DFT results

| Crystal | Symmetry | Case | Method | Remark | Result | experiment |
|---|---|---|---|---|---|---|
| rhombohedral Zr2PdN | R3m, no. 160 | - | PBEsol | - | ρ0λ averaged over transport directions 16.83 10⁻¹⁶ Ω m²; basal-plane ρλ 12.45 10⁻¹⁶ Ω m²; ρλ along the c-axis 57.04 10⁻¹⁶ Ω m²; polycrystalline Poisson's ratio ν (Hill average) 0.342; longitudinal sound velocity vl (polycrystalline) 5.617 km/s; isotropic aggregate VS 2.750 km/s | - |
| rhombohedral Ga7AlP8 | R3m, no. 160 | - | SCAN+rVV10 | doubtful: it includes the strain energy of another functional's geometry | E_f -0.49 eV/atom | - |
| cubic RhAu3 | Pm-3m, no. 221 | - | HSE06 | - | V/N 16.5 Å³/atom | - |
| monoclinic BAl3P2Sb2 | Cm, no. 8 | - | LDA | - | mean density of states in a window of roughly ±0.2 eV centred on EF 0.067 states/eV per atom | - |
| orthorhombic PdSn | Cmcm, no. 63 | - | HSE06 | - | V/N 18.8 Å³/atom | PdSn (Pnma): volume 18.74 Å³/atom (diffraction) |
| trigonal NbTi3Sb2P2 | P3m1, no. 156 | +3% uniaxial strain along [0001] | r²SCAN | - | V/N 18.4 Å³/atom | - |
| tetragonal GaAl2As3 | I-4m2, no. 119 | - | PET-MAD-S 1.6+D3(BJ) (machine-learned potential) | - | average lattice thermal conductivity at 300 K 43.34 W/m-K; lattice thermal conductivity perpendicular to the c axis at 300 K 46.81 W/m-K; mean phonon thermal conductivity κph at 300 K, excluding phonon-isotope scattering 43.84 W/m-K | - |
| MgCdPt2O6 | R3 | - | MACE-MPA-0+D3(BJ) (machine-learned potential) | - | Hill shear modulus 56.79 GPa; modulus of elasticity (Hill average) 153.9 GPa; second-order elastic constant C11 272.8 GPa; second-order elastic constant C12 161.2 GPa; second-order elastic constant C13 140.6 GPa; second-order elastic constant C33 196.4 GPa | - |
| rhombohedral In4AuSb5 | R3m, no. 160 | - | PET-OMat-S (machine-learned potential) | - | lowest optical phonon frequency at Γ (imaginary shown as negative) 16.04 cm^-1 | - |
| trigonal Co2AlSi2 | P-3m1, no. 164 | - | PBEsol | - | lowest optical phonon frequency at Γ (imaginary shown as negative) 215.0 cm^-1 | - |
| TaNO | C2/m | - | r²SCAN | - | density ρ 8.639 g/cm3; average nearest-neighbor distance 1.947 Å; cell parameter a 13.09 Å; lattice parameter b 3.864 Å; unit cell dimension c 6.732 Å; conventional-cell β 107.7 ° | a = 12.931, b = 3.874, c = 6.698 Å (powder X-ray diffraction, on the paper's own axes) |
| triclinic IBr3 | P-1, no. 2 | at 3 GPa | SCAN+rVV10 | - | calculated bandgap 0.97 eV | - |
| orthorhombic Ba4LiAg3P4 | Imm2, no. 44 | - | r²SCAN | - | V/N 26.0 Å³/atom | - |
| tetragonal Ga5PAs4 | I-4m2, no. 119 | - | PET-MAD-S 1.6 (machine-learned potential) | - | lowest optical phonon frequency at Γ (imaginary shown as negative) 62.83 cm^-1 | - |
| ScIn6GaN8 | P3m1 | - | PBEsol | doubtful: the gap is so narrow that the bands may be inverted | conduction-band effective mass 0.06 m0 | - |
| monoclinic GaAlB2P4 | Pm, no. 6 | -0.8% biaxial strain in the (100) plane | r²SCAN | without LO-TO splitting | maximum zone-center phonon frequency (no LO-TO splitting) 731 cm^-1 | - |